With SevenNet-0 (machine-learned potential), we obtain for tetragonal Al2 N3 Sc1 (I-4m2) a formation energy from the elements of -1.45 eV per atom. With DFT-PBEsol, we obtain for antifluorite K2Se (Fm-3m) a ρ_calc of 2.387 g/cm^3, a mean NN distance of 3.287 angstrom, a lattice parameter along the a axis of 7.590 angstrom and an average distance from the Se site to its 8 nearest neighbors of 3.287 angstrom. Measurements on it find a density of 2.29 g/cm³ and a = 7.692 Å (antifluorite). With DFT-PBEsol, we obtain for tetragonal Al6 Cu1 W1 (P4/mmm) a K0 of 120 GPa. Calculations on tetragonal As1 B2 N1 (P-4m2) (under 9 GPa) with DFT-PBEsol yield a lowest optical-branch frequency at the BZ center (negative for an imaginary mode) of 300.6 1/cm. With DFT-PBEsol, we obtain for D022 NbAl3 (I4/mmm) an average DOS within approximately ±0.2 eV of the Fermi level of 0.133 states/eV per atom, a Drude plasma energy ħω_p averaged over directions of 1.685 eV, a Drude plasma frequency for light polarized in the basal plane of 1.624 eV, an ωp ∥ c of 1.800 eV, a directionally averaged resistivity–mean free path product of 71.96 10⁻¹⁶ Ω m² and an in-plane ρλ product of 79.00 10⁻¹⁶ Ω m². With PET-OMAD-S (machine-learned potential), we obtain for tetragonal Al2 As1 P1 (I-42d) a K0 of 76 GPa. With GW (G0W0 from PBE), we obtain for rock-salt NaCl (Fm-3m) a computed band gap of 8.13 eV. Measurements on it find a band gap of 9.0 eV (approximate value). Calculations on cubic Ir1 Sn2 (Fm-3m) with DFT-PBEsol yield a ν_VRH of 0.368, a longitudinal wave speed cL in a polycrystal of 4.002 km/s, an aggregate shear-wave velocity VS of 1.830 km/s and a Debye temperature from elastic constants of 221.5 K. With rSCAN, we obtain for cubic La1 Zn1 (Pm-3m) an average DOS within approximately ±0.2 eV of the Fermi level of 0.922 states/eV per atom and an average band velocity magnitude at EF of 4.494 10⁵ m/s. With DFT-PBEsol, we obtain for cubic BAs (F-43m) ((001) biaxial strain, ε = -2.4%) a K0 of 163 GPa. Experimentally, unstrained BAs (zinc blende, F-43m) has a bulk modulus of 148 GPa. With DFT-PBEsol, we obtain for In2AlSb3 (I-4m2) a computed band gap of 0.18 eV. Calculations on cubic Te1 Zn1 (F-43m) ((001) biaxial strain, ε = +0.8%) with SevenNet-l3i5 (machine-learned potential) yield an atomic volume of 29.8 Å³/atom. In the lab, unstrained Te1 Zn1 (F-43m) shows a volume of 28.22 Å³/atom (diffraction).